Simulation summary

formula & space group & functional & volume [Å³ per atom] & expt. \\
\hline
Ni3Sn-type Sc$_{3}$In & - & r2SCAN & 23.1 & volume = 23.13 Å³/atom (diffraction) \\
Ir$_{2}$ReO$_{6}$ & P4$_{2}$/mnm & PBEsol & 10.6 & - \\
Cs$_{8}$AuTl$_{3}$In$_{5}$Ga$_{3}$ & R3c & r2SCAN+rVV10 & 40.7 & - \\
Mn$_{7}$SF$_{12}$ & P1 & r2SCAN+U+rVV10 & 13.7 & - \\
Co$_{6}$InN$_{3}$ & Pmm2 & r2SCAN & 15.0 & - \\
CuO & C2/c & r2SCAN+U+rVV10 & 9.8 & CuO (Cc): volume = 10.16 Å³/atom (diffraction) \\
TaF & P4$_{2}$/m & r2SCAN & 16.6 & - \\
Mn$_{7}$OF$_{12}$ & P$\bar{4}$ & r2SCAN+U+rVV10 & 28.9 & - \\
NiWS4 & Ibam & r2SCAN+rVV10 & 24.5 & - \\
VO(OH) & Pmn21 & r2SCAN & 8.2 & - \\
Fe$_{2}$RhPdAl$_{4}$ & R$\bar{3}$m & r2SCAN+rVV10 & 12.7 & - \\
BaAg3P & P3m1 & r2SCAN & 23.1 & - \\
YNi$_{2}$Sn & Fm$\bar{3}$m & r2SCAN & 16.7 & - \\
YCu3CrTc3O12 & R-3 & r2SCAN+U & 10.4 & - \\
PdGeAs$_{2}$ & Pbcn & r2SCAN+rVV10 & 18.8 & - \\
Al$_{3}$NbO$_{6}$ & P1 & r2SCAN & 9.5 & - \\